{"formula": "ZrTiN2", "sg": "P4/mmm", "case": "at a pressure of 6 GPa", "xc": "PBEsol", "remark": "without LO-TO splitting", "ω_max(Γ) [1/cm]": 602}
{"formula": "NbZrV2Si4", "sg": "Pmm2", "xc": "PBEsol", "atomic volume [Å³/atom]": 14.8}
{"formula": "TiO2", "sg": "P42nm", "xc": "PBEsol+U", "hole conductivity effective mass (directional harmonic mean) [m_0]": 2.268, "expt.": "TiO2 (anatase, I41/amd): hole mass 0.8 m_e (298 K)"}
{"formula": "beta-cristobalite silicon dioxide", "sg": "Fd-3m", "case": "+1.2% axial strain in the [001] direction", "xc": "PBE+D3(BJ)", "average electron effective mass [m_0]": 0.59, "expt.": "SiO2 (amorphous): electron mass 0.5 m_e (film, tunnelling effective mass, thermally grown thin oxide, Fowler-Nordheim tunnelling)"}
{"formula": "W3Ag2", "sg": "Fmmm", "case": "-1.2% equibiaxial strain in (100)", "xc": "PBEsol", "distance from Ag to its farthest first-shell neighbor [Å]": 3.206, "strain component in the direction normal to (100) [%]": 1.375}
{"formula": "Ga3AlO6", "sg": "Cm", "xc": "PBE", "E_f [eV per atom]": -2.07}
{"formula": "TeSe3", "sg": "Cmmm", "xc": "r²SCAN", "atomic volume [Å³/atom]": 24.8}
{"formula": "beta-germanium(IV) nitride", "sg": "P63/m", "xc": "r2SCAN+D3(BJ)", "atomic volume [Å³/atom]": 12.3}
{"formula": "Ba3BPO3", "sg": "P63/mmc", "case": "-1% equibiaxial strain in (0001)", "xc": "PBEsol", "a-axis lattice constant [Å]": 5.414, "c [Å]": 13.47, "calculated density [g/cc]": 4.873, "average nearest-neighbor distance ⟨dNN⟩ [Å]": 2.127, "minimum first-shell distance around Ba [Å]": 2.687, "distance from Ba to its farthest first-shell neighbor [Å]": 2.713, "expt.": "unstrained Ba3BPO3 (P63/mmc): a = 5.502, c = 13.506 Å (diffraction)"}
{"formula": "lithium gallium oxide", "sg": "I41/amd", "xc": "PBEsol", "average electron effective mass [m_0]": 0.34}
{"formula": "MgTe", "sg": "F-43m", "xc": "PBE0@PBE", "calculated bandgap energy [eV]": 3.76, "expt.": "band gap 3.5 eV (quoted in the Experimental column of Table 1)"}
{"formula": "lead zirconium oxide", "sg": "P4mm", "xc": "PBE", "calculated density [g/cc]": 7.683, "average nearest-neighbor distance ⟨dNN⟩ [Å]": 2.150, "a-axis lattice constant [Å]": 4.163, "c [Å]": 4.319, "average O-site bond length (first coordination sphere) [Å]": 2.082, "expt.": "PbZrO3 (Pbam): density 8.3 g/cm³"}
{"formula": "SnMgSiGeN4", "sg": "Cm", "xc": "r²SCAN", "minimum first-shell distance around Mg [Å]": 2.080, "distance from Mg to its farthest first-shell neighbor [Å]": 2.136}
{"formula": "TaRuN2", "sg": "P-6m2", "xc": "PET-OMat-S (machine-learned potential)", "atomic volume [Å³/atom]": 10.7}
{"formula": "Li4AsH", "sg": "I41/a", "xc": "HSE06@PBE", "calculated bandgap energy [eV]": 1.57}
{"formula": "AgSe2NbO7", "sg": "Cmcm", "xc": "r²SCAN", "calculated direct gap Eg,dir [eV]": 1.750, "expt.": "band gap 3.12 eV (powder, 295 K, diffuse reflectance)"}